DFT results

Task: estimate the DFT (PBEsol) result for triclinic Mg₅SbZn₃S₉ (P1) (long dopant–dopant distance) (remark: doubtful: the cell, or its vacuum, may be too small for this result).
Answer: pair interaction energy (negative = attractive) -0.220 eV

Task: estimate the DFT (r2SCAN) result for a neutral Ta-on-Rh antisite (TaRh) in tetragonal TaRu₂Rh (P4/mmm) (32 atoms per supercell, pure elements as reference).
Answer: formation enthalpy 1.00 eV

Task: estimate the r²SCAN+D3(BJ) result for a neutral Si vacancy (VSi) in tetragonal Nb₄ZnSi (P4/mcc) (24 atoms per supercell, pure elements as reference).
Answer: formation enthalpy 3.98 eV

Q: What does DFT (LDA) give for tetragonal Ca₅ZnIn₄ (110) (P4/mmm) (thickness t = 5.3 Å) (remark: doubtful: it includes the strain energy of another functional's geometry)?
A: The surface energy per unit area is 0.87 J/m².

Task: estimate the DFT (LDA) result for tetragonal Ru₅Ir₄ (100) (I4/mmm) (thickness t = 12.1 Å).
Answer: WF 4.49 eV

Task: estimate the r²SCAN+SOC result for a neutral Lu vacancy (VLu) in monoclinic LuAg₄ (C2/m) (30-atom supercell).
Answer: density of states N(E) averaged over approximately EF ± 0.4 eV 0.336 states/eV per atom

Q: What does DFT (r2SCAN) give for orthorhombic V₂Pd₃ (100) (Cmcm) (thickness t = 13.5 Å)?
A: The avg. NN distance rNN is 2.634 Å, the slab thickness d between the centres of the outermost atoms is 12.42 Å and the minimum distance between any two atoms is 2.616 Å.

Q: What does DFT (LDA) give for a neutral Sb vacancy (VSb) in monoclinic CsKAgSb (P2₁/m) (32-atom supercell) (remark: doubtful)?
A: The net spin magnetic moment per cell is 0.241 μ_B and the max. atomic spin moment ms is 0.008 μ_B.

Task: estimate the DFT (PBEsol) result for rutile SnO₂ (101) (thickness t = 10.7 Å).
Answer: calculated electronic band gap 0.77 eV
Experiment gives bulk SnO2 (P42/mnm) a band gap of 3.6 eV (300 K, optical).

Task: estimate the DFT (r2SCAN) result for monoclinic ordered Cd₀.₃₇₅Zn₀.₆₂₅O (Pm).
Answer: reciprocal of the direction-averaged inverse hole effective mass 0.341 m_e

Task: estimate the SevenNet-0 (machine-learned potential) result for a neutral Ga vacancy (VGa) (site 4 of 4) in triclinic In₃Ga₄As₇ (P1) (28 atoms per supercell, pure elements as reference).
Answer: formation enthalpy 1.89 eV

Task: estimate the DFT (PBEsol) result for hexagonal Sc₂RhGa₃ (101̄0) (P6₃/mmc) (thickness t = 4.5 Å).
Answer: surface energy per unit area 1.43 J/m²

Q: What does DFT (r2SCAN) give for cubic VMnFeCo (F4̄3m) (remark: doubtful)?
A: The density of states N(E) averaged over approximately EF ± 0.4 eV is 0.359 states/eV per atom, the near-EF spin polarization is 42.91 % and the max. atomic spin moment ms is 3.139 μ_B.

Q: What does DFT (PBEsol) give for rhombohedral VMoF₆ (R3̄)?
A: The max. atomic spin moment ms is 1.853 μ_B.

Q: What does DFT (r2SCAN) give for monoclinic B₄NP₂As (010) (Cm) (thickness t = 7.6 Å)?
A: The electron affinity is 4.46 eV.

Q: What does WC give for Ag substituting for K in KBaCoH6 (F-43m) (1 in 8)?
A: The calculated largest energy gap near the Fermi level is 1.618 eV and the calculated gap between the highest occupied and lowest unoccupied levels is 1.618 eV.

Q: What does DFT (PBEsol) give for rhombohedral KScIn₂Br₆ (R3)?
A: The calculated largest energy gap near the Fermi level is 2.280 eV and the calculated gap between the highest occupied and lowest unoccupied levels is 2.280 eV.

Q: What does MS-PBEl give for As on the N site (AsN) in rhombohedral Y₂NO (R3̄m) (on 1 of 7 sublattice sites) (remark: doubtful: it includes the strain energy of another functional's geometry)?
A: The substitution energy is 2.78 eV.

Q: What does OFR2 give for orthorhombic NbV₄Ru (Amm2) (remark: doubtful: it includes the strain energy of another functional's geometry)?
A: The energy relative to the composition-weighted average of Nb₅Ru and V₅Ru in their Cmmm forms is 39.87 meV atom⁻¹.

Q: What does DFT (PBEsol) give for orthorhombic Cr₂NiB₂ (Immm)?
A: The density of states N(E) averaged over approximately EF ± 0.2 eV is 0.568 states/eV per atom, the arithmetic mean of the Voigt and Reuss shear moduli is 187.6 GPa, the VRH Young's modulus is 467.2 GPa, the νH is 0.245, the polycrystalline longitudinal sound velocity is 8.836 km/s and the transverse elastic wave velocity in the polycrystal is 5.135 km/s.

Q: What does DFT (PBEsol) give for a neutral O vacancy (site 4 of 4) in LaYSc2O6 (Pmn21) (40-atom cell, from the pure elements)?
A: The formation enthalpy is 6.60 eV.

Q: What does WC give for the (101) surface of Ti6CBi2 (I4/mmm) (4.8 Å film)?
A: The calculated electronic band gap is 0.00 eV.

Task: estimate the DFT (LDA) result for vanadium on the Ti site in tetragonal TiAl₂ (I4₁/amd) (on 1 of 8 sublattice sites) (remark: doubtful: it includes the strain energy of another functional's geometry).
Answer: substitution energy 0.83 eV

Q: What does optB88-vdW give for monoclinic Sr₅Ga₂ (100) (C2/c) (thickness t = 9.0 Å)?
A: The density of states N(E) averaged over approximately EF ± 0.2 eV is 1.175 states/eV per atom.